Computed values

| Crystal | Symmetry | System | Theory | Remark | Result | expt. |
|---|---|---|---|---|---|---|
| cubic calcium niobium oxide Ca₃NbO₄ | Pm3̄m | Lu at the Ca position (Lu_Ca), 1 in 12 | PBE | - | density of states within about 0.4 eV of the Fermi energy 0.398 states/eV per atom | - |
| (112̄0)-oriented hexagonal ClMg₂P surface | P6̄m2 | 4.5 Å film | PBEsol | - | surface energy σ 0.32 J/m² | - |
| (110)-oriented Mo surface | - | 4.4 Å film | WC | - | work function 4.48 eV | work function 4.95 eV ((110) face) |
| γ-Y2Si2O7 | P21/c | (010) surface, 5.4 Å film | PBEsol | - | VBM depth below vacuum 6.29 eV | - |
| (112̄0)-oriented rhombohedral AlCSiTa surface | R3m | 9.2 Å film | PET-OMat-S (machine-learned potential) | - | surface energy σ 1.70 J/m² | - |
| Cu2CdSiSe4 | I-4 | Mn substituting for Cu (site 2 of 2), 12.5% Mn | PBEsol | - | unit-cell edge length a 5.627 angstrom; c-axis length 11.30 angstrom; ⟨d⟩ from the doped site to its 4 NNs 2.449 angstrom; relative change in volume per atom 1.261 % | - |
| (0001)-oriented 4H-Ag surface | - | 12.1 Å film | PBE | - | work function 4.50 eV | Ag (Fm-3m): work function 4.52 eV |
| (111)-oriented cubic intermetallic TiGa₃ surface | Pm3̄m | 6.8 Å film | WC | - | density of states within about 0.2 eV of the Fermi energy 0.562 states/eV per atom | - |
| trigonal magnesium cadmium zinc oxide Mg₂CdZnO₄ | P3m1 | - | PBE | - | unit-cell edge length a 3.362 angstrom; c-axis length 10.92 angstrom | - |
| 3R-MoS2 | R3m | sheet, 2 layers | HSE06@PBE | doubtful | VBM depth below vacuum 5.61 eV | MoS2 (2H monolayer, P63/mmc): ionisation energy 6.02 eV (monolayer, UPS) |
| tetragonal intermetallic Mn₂AgAl | P4/mmm | - | PBE | not the ground state; doubtful | bulk modulus B 86 GPa | - |
| triclinic Ge₃Mg₄N₈Si | P1 | - | PBE+D3 | - | direction-averaged hole mass m_h (harmonic mean) 1.688 mₑ | - |
| rhombohedral lithium tantalum niobium oxide Li₂TaNbO₆ | R3 | Ti at the Nb position (Ti_Nb), 1 in 4 | PBE | - | net spin magnetization integrated over the cell 0.999 μB; largest atomic spin magnetic moment 0.072 μB | - |
| ordered Sn₀.₅Ge₀.₅S₂ | - | neutral vacant Ge site (Vac_Ge) in a sheet, 24-atom cell | PBE | - | net spin magnetization integrated over the cell 2 μB; largest atomic spin magnetic moment 0.377 μB | - |
| trigonal C₄NbSi₃ | P3m1 | - | LDA | - | density of states within about 0.4 eV of the Fermi energy 0.312 states/eV per atom | - |
| orthorhombic MgO₄SiZn | Imma | B at the Si position (B_Si), 1 in 8 | r2SCAN | - | net spin magnetization integrated over the cell 1 μB; largest atomic spin magnetic moment 0.101 μB | - |